DFT results

Cs4BiSbCl12 in R3m | HISS | computed bandgap energy Eg from HISS: 1.00 eV | computed difference between the lowest direct and fundamental band gaps (E_dir − Eg) in HISS: 0.45 eV
BaSi2As2 in P42mc | HISS | computed bandgap energy Eg from HISS: 1.03 eV | computed difference between the lowest direct and fundamental band gaps (E_dir − Eg) in HISS: 0.12 eV
Cs2PtI6 in Fm-3m | HISS | computed bandgap energy Eg from HISS: 1.46 eV | computed difference between the lowest direct and fundamental band gaps (E_dir − Eg) in HISS: 0.03 eV [experiment: optical gap = 1.3 eV (powder, UV-vis-NIR with integrating sphere)]
half-Heusler TiPdSn | HISS | computed bandgap energy Eg from HISS: 0.68 eV | computed difference between the lowest direct and fundamental band gaps (E_dir − Eg) in HISS: 1.03 eV
CaC3Cl2 in P-3m1 | HISS | computed bandgap energy Eg from HISS: 0.10 eV | computed difference between the lowest direct and fundamental band gaps (E_dir − Eg) in HISS: 0.00 eV
MgS2O7 in P-1 | HISS | computed bandgap energy Eg from HISS: 9.04 eV | computed difference between the lowest direct and fundamental band gaps (E_dir − Eg) in HISS: 0.00 eV
bismoclite (BiOCl) | HISS | computed bandgap energy Eg from HISS: 4.07 eV | computed difference between the lowest direct and fundamental band gaps (E_dir − Eg) in HISS: 0.62 eV [experiment: band gap = 3.29 eV (powder, optical absorption edge)]
Cs2Li2Al3Cl13 in P1 | HISS | computed bandgap energy Eg from HISS: 7.43 eV | computed difference between the lowest direct and fundamental band gaps (E_dir − Eg) in HISS: 0.03 eV
antifluorite Li2O | HISS | computed bandgap energy Eg from HISS: 7.54 eV | computed difference between the lowest direct and fundamental band gaps (E_dir − Eg) in HISS: 0.68 eV [experiment: band gap = 8.0 eV (single crystal)]